- SrPbCa2Zn2S6 (Amm2): r2SCAN V/N 23.4 Å³/atom
- Mg2Zn4GeO8 (I4/mmm): LDA V/N 9.8 Å³/atom
- In2GaAlS6 (C2/c): r2SCAN V/N 23.1 Å³/atom
- Ru2NiCuAl4 (Pmmm): r2SCAN V/N 12.9 Å³/atom
- platinum digermanide (PtGe2) (Fm-3m): optB88-vdW V/N 19.4 Å³/atom; vs lab value: PtGe2 (Pnnm): volume 17.39 Å³/atom (diffraction)
- GaAl3AsPSb2 (Cm): TM V/N 24.9 Å³/atom
- Mg2Au3Ag4 (C2/m): r2SCAN V/N 17.3 Å³/atom
- Cd5SSeTe3 (R3m): Stillinger-Weber (force field) V/N 30.7 Å³/atom
- Zn3SSe2 (I-4m2): PBEsol V/N 21.3 Å³/atom
- CoNi2Te2 (Ibam): r2SCAN+rVV10 V/N 16.0 Å³/atom
- Al4GaN3As2 (P1): HSE06 V/N 14.5 Å³/atom
- NaLiMn2Cl6 (R3): LDA V/N 19.9 Å³/atom
- InNiO3 (R3c): r2SCAN V/N 10.5 Å³/atom
- LaPt (Fm-3m): CHGNet 0.3.0 (machine-learned potential) V/N 27.6 Å³/atom
- Sr2La4Sn3O2 (I4/mmm): r2SCAN V/N 30.1 Å³/atom
- Cu4ZnGe (P-1): PBEsol V/N 12.5 Å³/atom
- KNaTaNbO6 (Pmmm): HSE06 V/N 12.4 Å³/atom
- Ti6MoW3Rh2 (I4mm): PET-OMat-S (machine-learned potential) V/N 15.6 Å³/atom
- hcp nickel (P6_3/mmc): EAM (force field) V/N 10.7 Å³/atom; vs lab value: Ni (Fm-3m): volume 10.94 Å³/atom (293 K, diffraction)
- Ba4SrCa3Bi4 (I-42m): PBEsol V/N 38.5 Å³/atom
- Ag5ZnP (P4/mmm): HSE06 V/N 17.9 Å³/atom
- Sn2GeSi (I-42d): PET-OMat-S (machine-learned potential) V/N 29.0 Å³/atom
- Sn4BiP2 (C2/m): MACE-MPA-0 (machine-learned potential) (remark: doubtful: it relaxed to a cell whose proportions differ from the given one's by over 8%) V/N 26.0 Å³/atom
- Ta3NbSe8 (P-3m1): LDA V/N 20.4 Å³/atom
- RuWNiCuAl4 (Fmm2): r2SCAN V/N 13.4 Å³/atom
- CoCu6Al (R-3m): r2SCAN V/N 11.8 Å³/atom
- PtSeS (P3m1): rev-vdW-DF2 V/N 19.2 Å³/atom
- InGa3Al2AsSb5 (P1): PBEsol V/N 28.6 Å³/atom
- Ta4N3 (Fmmm): PBEsol V/N 11.6 Å³/atom
- HgZn4S4Se (Imm2): PET-OMat-S (machine-learned potential) V/N 22.1 Å³/atom
- ZnHg7Se4Te4 (P3m1): r2SCAN V/N 31.7 Å³/atom
- Mn2Rh3Si (Cmmm): MACE-MPA-0 (machine-learned potential) V/N 13.8 Å³/atom